[r²SCAN] gadolinium hexaboride (GdB6) (Pm-3m, cubic): elastic constant C44 = 57.49 GPa, largest spin moment on one atom = 6.922 μB [lab value: C44 = 42 GPa (single crystal, 200 K, ultrasonic), ordered moment = 6.9 μB (for Gd, neutron diffraction)]
[optB88-vdW] rock-salt AgBr (Fm-3m): elastic constant C44 = 3.37 GPa, Poisson's ratio (Hill average) = 0.414, longitudinal speed of sound in a polycrystal = 2.870 km/s, transverse speed of sound in a polycrystal = 1.098 km/s, elastic Debye temperature = 127.2 K [lab value: C44 = 7.25 GPa (cubic, single crystal, 298 K), Poisson's ratio = 0.399, longitudinal speed of sound = 2.9 km/s, Debye temperature = 140 K (calorimetric)]
[PET-OMat-S (machine-learned potential)] PdNiGeSi (P4mm): elastic constant C44 = 65.97 GPa, Poisson's ratio (Hill average) = 0.359
[SevenNet-l3i5 (machine-learned potential)] AlAs6Ga4In (P3m1, trigonal): elastic constant C44 = 23.90 GPa, Poisson's ratio (Hill average) = 0.286, Vickers hardness (empirical estimate) = 4.155 GPa, longitudinal speed of sound in a polycrystal = 4.346 km/s, transverse speed of sound in a polycrystal = 2.378 km/s, elastic Debye temperature = 270.9 K